A (100)-oriented surface of tetragonal As1 Ce1 O1 Ru1 in P4/nmm, no. 129 (4.1 Å film) was studied in DFT (PBEsol), where its net spin moment equals 0.08 μ_B/atom.

Within HISS, a (0001)-oriented surface of rhombohedral Co1 Fe6 in R3̄m, no. 166 (5.7 Å film) (remark: doubtful: the cells may be in different spin or electronic states, so their differences needn't come from the stated change) is found to have a net spin moment of 2.76 μ_B/atom.

Within r2SCAN meta-GGA, tetragonal I1 Nd1 O4 Sb2 in P4/mmm, no. 123 is found to have a net spin moment of 0.38 μ_B/atom.

A (112̄0)-oriented surface of rhombohedral Pt1 U1 in R3̄m, no. 166 (8.5 Å film) was studied in PBEsol+SOC (remark: doubtful), where its net spin moment equals 0.49 μ_B/atom.

tetragonal Fe5 S4 in I4/m, no. 87 was studied in DFT (PBEsol), where its net spin moment equals 0.50 μ_B/atom.

A (001) film of Co1 Ti2 (about 10 Å thick ({100} on the underlying cubic axes), with V for the outermost Ti) was studied in DFT (PBEsol) (remark: doubtful), where its net spin moment equals 0.84 μ_B/atom.

Within DFT (PBEsol), B2 TmCd is found to have a net spin moment of 0.64 μ_B/atom.

Within r2SCAN meta-GGA, the (010) surface of SrNiF4 in Cmc21 (14.3 Å film) (remark: not the ground state) is found to have a net spin moment of 0.33 μ_B/atom.

Within DFT (PBEsol), the (11-20) surface of IrCo in P-6m2 (4.0 Å film) is found to have a net spin moment of 0.97 μ_B/atom.

Within r2SCAN meta-GGA, trigonal Co1 Ni1 in P3̄m1, no. 164 is found to have a net spin moment of 1.23 μ_B/atom. In the lab, Co1 Ni1 (alloy, Fm-3m) shows a saturation moment per atom of 1.235 μB (magnetic induction).

Within HSE06 hybrid DFT, a (112̄0)-oriented surface of trigonal Ni1 Pd1 in P3m1, no. 156 (5.3 Å film) (remark: doubtful: the run may have ended in a false, metastable or unconverged electronic or spin state) is found to have a net spin moment of 0.61 μ_B/atom.

Within SOGGA, a (10-10) film of Rb2LiCrI6 (about 14 Å thick (on the ordered crystal's own axes), with Br for the outermost I) is found to have a net spin moment of 0.30 μ_B/atom.

Within r2SCAN+rVV10, monoclinic Ni₂V₂O₇ (nickel pyrovanadate) in C2/c, no. 15 (remark: not the ground state) is found to have a net spin moment of 0.36 μ_B/atom.

monoclinic Br6 Cu1 Ru1 in C2/m, no. 12 was studied in HSE06+D3(BJ), where its net spin moment equals 0.38 μ_B/atom.

A (110)-oriented surface of cubic Co2 Mn1 Ta1 in Fm3̄m, no. 225 (8.3 Å film) was studied in r2SCAN meta-GGA, where its net spin moment equals 1.45 μ_B/atom.

Within r2SCAN meta-GGA, a (100)-oriented surface of tetragonal Cu2 Fe1 In1 Se4 in I4̄2m, no. 121 (14.1 Å film) is found to have a net spin moment of 0.52 μ_B/atom.